Computed values

Pt in Fm-3m was studied in WC, where its near-Fermi-level density of states (DOS, window half-width ≈ 0.2 eV) equals 1.874 states/eV per atom and its mean Fermi velocity ⟨vF⟩ equals 4.103 10⁵ m/s. Within PBEsol, SnNiRuSi in Pmn2_1, No. 31 is found to have a near-Fermi-level density of states (DOS, window half-width ≈ 0.2 eV) of 0.444 states/eV per atom. Within PET-OMat-S (machine-learned potential), ZnMgF4 in I4_1/amd, No. 141 (at 7.5 GPa) is found to have a V/N of 10.1 A^3/atom. ScCdInO4 in R3m was studied in PBEsol, where its CBM effective mass equals 0.24 m₀. HfZr2TiS8 in P-4m2 was studied in PBE, where its CBM effective mass equals 0.18 m₀. Measurements on RhFe3N (Pm-3m) find a saturation moment per atom of 1.66 μB (powder, saturation magnetisation). antiperovskite RhFe3N in Pm-3m, No. 221 was studied in PBE, where its net spin moment equals 1.75 μ_B/atom. ZnCdS2 in P3m1, No. 156 (+1.2% biaxial strain in the (10-10) plane) was studied in PBE, where its orientationally averaged effective hole mass (harmonic average) equals 0.487 m₀, its strain energy equals 1.804 meV per atom and its average in-plane stress (tensile positive) equals 1.182 GPa. Within LDA, CsCl-type CoSi in Pm-3m is found to have a V/N of 10.1 A^3/atom.